Computed values

formula	symmetry	system	method	remark	result	measured
tetragonal SiS₂	P4₂/nmc	-	rVV10	-	highest Gamma-point phonon wavenumber of the calculated cell 619.3 cm-1	-
cubic HfNiBi	F-43m	biaxially strained by -3% in the (110) plane	r2SCAN	-	V/N 19.5 Å³ per atom	-
orthorhombic Hf₂TaNbGe₂	Immm	-	BEEF-vdW	-	calculated energy gap 0.00 eV	-
antifluorite Mg₂C	-	-	r²SCAN+D4	-	V/N 13.2 Å³ per atom	-
tetragonal La₂Co₄ZnGe₃	P-4m2	-	PBEsol	-	bulk modulus 131 GPa	-
hexagonal Nb₄VCN₄	P-6m2	-	rSCAN	-	V/N 10.7 Å³ per atom	-
trigonal Al₃P₂As	P3m1	-	WC	-	hole effective mass (harmonic mean over directions) 0.309 mₑ	-
MgGeN2	R3m	+1% biaxial strain in the (10-10) plane	PBEsol	-	strain energy 1.980 meV/atom; average in-plane stress (tensile positive) 2.675 GPa	-
rhombohedral FrRb₂Ag₃Sb₂	R-3m	-	HSE06	-	ΔH_f -0.40 eV/atom	-
monoclinic NiGa₂S₄	C2/m	uniaxial [010] strain of -3%	rVV10	-	V/N 19.8 Å³ per atom	-
tetragonal ZnZrRh	P4/nmm	-	r2SCAN	-	average DOS within approximately ±0.4 eV of the Fermi level 0.584 states/eV per atom; highest Gamma-point phonon wavenumber of the calculated cell 234.5 cm-1	-
Ti3Mn	Immm	at 6 GPa	r2SCAN	without LO-TO splitting	highest Γ-point phonon frequency 299 cm-1	-
ZnSnAsSb	Cc	-	PET-MAD-S 1.6 (machine-learned potential)	-	V/N 28.2 Å³ per atom	-
GaAl4As3P2	R3m	-	PBEsol	-	V/N 21.8 Å³ per atom	-
orthorhombic Ga₃NSb₂	Pmm2	-	HSE06	-	calculated energy gap 0.00 eV	-
beta-cristobalite SiO2	I-42d	+3.6% shear strain between [110] and [001]	PBEsol	doubtful: two programs disagree under PBEsol	c-axis lattice thermal conductivity at 300 K 8.007 W/(m·K)	unstrained SiO2 (P3221): thermal conductivity = 12.1 W/(m K) (along c, 295 K, lock-in micro-thermography)
tetragonal ordered Sr₀.₅Ca₁.₅Zn	P4mm	-	r2SCAN	-	intrinsic resistivity at 300 K 22.2 uOhm cm	-
monoclinic Cs₂Na₃LiBiAs	Pm	-	r²SCAN+D3(BJ)	doubtful	hole effective mass (harmonic mean over directions) 0.354 mₑ	-
trigonal CoPdAg₂In	P3m1	-	LDA	doubtful: it includes the strain energy of another functional's geometry	ΔH_f 0.27 eV/atom	-
KY2F7	Cmmm	-	PBEsol	-	calculated energy gap 6.64 eV	-
triclinic Ga₆N₂Sb₃As	P1	-	HSE06	-	average DOS within approximately ±0.4 eV of the Fermi level 0.080 states/eV per atom	-
trigonal Cd₂HgZn₃S₆	P3m1	biaxially strained by +2% in the (10-10) plane	HSE06	-	calculated direct band gap 1.701 eV	-
orthorhombic Hf₂MoN	Immm	-	SevenNet-l3i5 (machine-learned potential)	-	bulk modulus 187 GPa	-
tetragonal Cs₂SeCl₄Br₂	I4/mmm	-	PET-OMat-S+D3(BJ) (machine-learned potential)	-	elastic constant C44 9.41 GPa; ν (Hill average) 0.251; longitudinal wave velocity of the polycrystalline aggregate 2.400 km s⁻¹; transverse elastic wave velocity in the polycrystal 1.385 km s⁻¹; Θ_D (elastic) 143.7 K	-
tetragonal MnFeZn₄	P4/mmm	-	SevenNet-l3i5 (machine-learned potential)	without LO-TO splitting	highest Γ-point phonon frequency 260 cm-1	-
tetragonal HfCu₅Al	P4/mmm	-	r2SCAN	-	D_calc 8.661 g/cc; mean nearest-neighbor separation 2.483 Å; unit cell dimension a 4.352 Å; length of lattice vector c 5.297 Å; mean radius of the first coordination shell around the copper site 2.716 Å	-
orthorhombic GaAl₃N₂Bi₂	Cmm2	-	LDA	-	average DOS within approximately ±0.2 eV of the Fermi level 0.220 states/eV per atom	-
monoclinic Y₂AgAuS₄	Pm	-	vdW-DF-cx	doubtful: it includes the strain energy of another functional's geometry	formation energy referenced to the P2/m phases of YAgS₂ and YAuS₂ 3.325 meV/atom	-
half-Heusler MgAuSn	F-43m	-	PBEsol	without LO-TO splitting	highest Γ-point phonon frequency 212 cm-1	-
tetragonal TaNb₂Mo₂Rh	I4mm	under 16 GPa	PBEsol	-	softest optical mode frequency at q = 0 (negative if unstable) 81.79 cm-1	-
tetragonal CsBaP	P4/nmm	-	PET-OMat-S+D3(BJ) (machine-learned potential)	-	G_VRH 7.29 GPa; polycrystalline Young's modulus (Hill) 19.39 GPa; elastic constant C11 28.48 GPa; elastic constant C12 21.13 GPa; elastic constant C13 9.47 GPa; elastic constant C33 35.01 GPa	-
ThCr2Si2-type GdIr₂Si₂	-	biaxially strained by -1% in the (001) plane	HSE06	-	calculated energy gap 0.00 eV	-